Computed values

V2O5 [Cc] by r2SCAN+rVV10 => volume per atom 13 A^3/atom [experiment: V2O5 (Pmmn): volume = 12.65 Å³/atom (diffraction)]
LaSeS [P21/c] by HSE => phonon mean-free-path at a normalised accumulated thermal conductivity of 0.5 at room temperature (Peierls–Boltzmann equation, HSE06) 16.5 nm, four-phonon scattering fraction for heat-carrying phonons at room temperature (BTE, HSE06) 5.2 %